Computed values

compound, space group, case, functional, remark, result, experiment
InAlPSb, Pmm2, "neutral In antisite on the Sb site, simulation box of 32 atoms", r²SCAN, -, calculated HOMO-LUMO energy gap ΔEHL 0.127 eV, -
alpha-cristobalite SiO2, P41212, "(001) surface, 7.1 Å film", r²SCAN, -, CBM depth below vacuum 4.12 eV, SiO2 (amorphous): electron affinity = 0.9 eV (298 K)
CdSnO3, C2/m, -, MACE-MPA-0 (machine-learned potential), -, volume 14.1 Å3/atom, -
PbSiGe2, P3m1, -, LDA, doubtful: it includes the strain energy of another functional's geometry, formation enthalpy 0.29 eV per atom, -
InGaS3(010) surface, Cm, 7.7 Å slab, PBE+D3(BJ), -, CBM depth below vacuum 4.08 eV, -
Mg2Hg(100) surface, Pnma, 9.2 Å slab, MACE-MPA-0 (machine-learned potential), -, surface energy γ 0.60 J/m^2, -
CdZnSe2, P-4m2, "neutral Cd monovacancy, simulation box of 32 atoms", PBE, "doubtful: the moment doesn't fit the electron count, so bands are partly filled on this k-mesh", M_tot per cell 0.883 μB; largest on-site spin moment 0.133 μB, -
Zn3In2S6, P3m1, -, r²SCAN+D3(BJ), -, lattice parameter a 3.857 Å; c 18.13 Å, "a = 3.87, c = 18.9 Å (diffraction)"
SnCSi4, Cm, -, r²SCAN, -, average distance from C to its 4 nearest neighbors 2.074 Å, -
PX-phase PbTiO3, -, "vanadium dopant on a Ti site, 25% V-doped", r²SCAN, -, M_tot per cell 1 μB; largest on-site spin moment 0.985 μB, -
TaNbS3Se, P3m1, "Al dopant on a Nb site, sublattice concentration 1/4", PBE+D3(BJ), -, substitution energy E_sub 2.44 eV, -
TiNbMo2(010) surface, Imm2, 8.8 Å slab, LDA, -, surface energy γ 2.88 J/m^2, -